crystal & symmetry & case & experiment & functional & V/N [Å^3/atom] \\
\hline
orthorhombic LaTaO4 & - & - & volume 13.70 Å³/atom (diffraction) & r2SCAN & 13.7 \\
ScSn2NbO6 & Amm2 & - & - & LDA & 13.2 \\
Ni5Sb & Cmmm & - & - & HSE06 & 11.8 \\
BeCu2GeTeSe3 & P1 & - & - & HSE06 & 21.7 \\
CaHgBr2 & R-3m & - & - & r2SCAN & 36.7 \\
Cd2Sn3O8 & C2/m & at 4.5 GPa & - & r²SCAN0 & 12.8 \\
Li2PbGeS4 & I-42m & - & - & PET-OMat-S (machine-learned potential) & 21.4 \\
Li7TaO6 & R3 & -2.4% (0001) biaxial strain & - & LDA & 8.7 \\